Formula & Space group & Case & Method & Remark & net magnetic moment μ [μB per atom] & observed \\
\hline
Sr2CuGe & R3m & - & r²SCAN & doubtful: two programs disagree under PBEsol & 0.10 & - \\
EuCo4P3 & P4/mmm & on the lattice of EuCu4P3 & HSE & - & 1.67 & - \\
monoclinic FeNbO4 & P2/c & +2% biaxial strain in the (001) plane & GGA-PBEsol & - & 0.83 & - \\
CoNi4Fe3 & I4/mmm & on the lattice of CoPt4Fe3 & GGA-PBEsol & doubtful & 1.64 & - \\
MnRh5Cu2 & I4/mmm & +0.8% biaxial strain in the (100) plane & HSE & - & 0.40 & - \\
Hf5Cr2N3 & R-3m & - & GGA-PBEsol & - & 0.38 & - \\
Y4FeRuCo2 & Pm & +1.5% biaxial strain in the (010) plane & MGGAC & - & 0.43 & - \\
Pd5Ni & P-62m & - & GGA-PBEsol & - & 0.45 & - \\
Fe3B & Pnma & +2% biaxial strain in the (010) plane & GGA-PBEsol & - & 1.37 & - \\
Y2Mn3RuSi4 & P-4m2 & - & PBEsol+SOC & - & 0.58 & - \\
NaAgMnTe2 & Cm & at 1 GPa & r²SCAN & - & 0.00 & - \\
FePt6Ni & P4/mmm & -1% biaxial strain in the (001) plane & WC & - & 0.60 & - \\
MnAu4Cd3 & I4/mmm & on the lattice of MnAu4Zn3 & GGA-PBEsol & - & 0.48 & - \\
FeCo2Ga & Fm-3m & at 6 GPa & HSE & - & 1.32 & FeCo2Ga (Fm-3m) at ambient pressure: saturation moment per atom = 1.292 μB \\
MnCo & P4/mmm & - & HSE & not the ground state; doubtful & 0.81 & - \\
MnAl & Pm-3m & +1.5% uniaxial strain along [111] & TM & - & 0.95 & - \\